{"formula": "SrAs₂", "sg": "P2₁/m", "xc": "r2SCAN", "remark": "without LO-TO splitting", "top optical phonon [cm⁻¹]": 249}
{"formula": "ZnSc₂Ta₃", "sg": "P4/mmm", "xc": "PBEsol", "remark": "without LO-TO splitting", "top optical phonon [cm⁻¹]": 211}
{"formula": "PbSi₃Ge₄", "sg": "R3m", "xc": "r2SCAN", "remark": "without LO-TO splitting", "top optical phonon [cm⁻¹]": 393}
{"formula": "HgAg₂SiSe₄", "sg": "I4̄2m", "case": "+2.25% [110]/[001] shear strain", "xc": "r2SCAN", "remark": "without LO-TO splitting", "top optical phonon [cm⁻¹]": 404}
{"formula": "In3GaAl2Sb6", "sg": "Pmm2", "xc": "PET-OMAD-S (machine-learned potential)", "remark": "without LO-TO splitting", "top optical phonon [cm⁻¹]": 299}
{"formula": "Al4N3P", "sg": "P3m1", "case": "at 3 GPa", "xc": "MACE-MPA-0 (machine-learned potential)", "remark": "without LO-TO splitting", "top optical phonon [cm⁻¹]": 757}
{"formula": "CdTi₂", "sg": "I4/mmm", "xc": "PBEsol", "remark": "without LO-TO splitting", "top optical phonon [cm⁻¹]": 272}
{"formula": "Pd3In2", "sg": "P-3m1", "xc": "MACE-MPA-0 (machine-learned potential)", "remark": "without LO-TO splitting", "top optical phonon [cm⁻¹]": 165}
{"formula": "Ba2SrAs2", "sg": "P-3m1", "case": "-1.5% biaxial strain in the (0001) plane", "xc": "PET-OMAD-S (machine-learned potential)", "remark": "without LO-TO splitting", "top optical phonon [cm⁻¹]": 153}
{"formula": "Mg2ZnCdSe4", "sg": "I-4", "xc": "MACE-MPA-0 (machine-learned potential)", "remark": "without LO-TO splitting", "top optical phonon [cm⁻¹]": 266}
{"formula": "CrRbF₆", "sg": "R3̄", "xc": "PBEsol", "remark": "without LO-TO splitting", "top optical phonon [cm⁻¹]": 653}
{"formula": "InHgMoF₆", "sg": "P312", "case": "in the MoZnInF₆ lattice", "xc": "HSE06", "remark": "without LO-TO splitting", "top optical phonon [cm⁻¹]": 500}
{"formula": "Cs6AgAuO2", "sg": "P-6m2", "xc": "AM05", "remark": "without LO-TO splitting", "top optical phonon [cm⁻¹]": 317}
{"formula": "Pt₃Fe₃Sb₂As", "sg": "P6̄", "xc": "r2SCAN", "remark": "without LO-TO splitting", "top optical phonon [cm⁻¹]": 235}
{"formula": "niobium phosphide", "sg": "Cmcm", "xc": "PBEsol", "remark": "without LO-TO splitting", "top optical phonon [cm⁻¹]": 419, "experiment": "NbP (I41md): highest zone-centre phonon 391 cm⁻¹ (single crystal, Raman at room temperature)"}
{"formula": "Rh₂BaGeAs", "sg": "I4mm", "case": "+3% biaxial strain parallel to (001), zero out-of-plane strain", "xc": "r2SCAN", "remark": "without LO-TO splitting", "top optical phonon [cm⁻¹]": 232}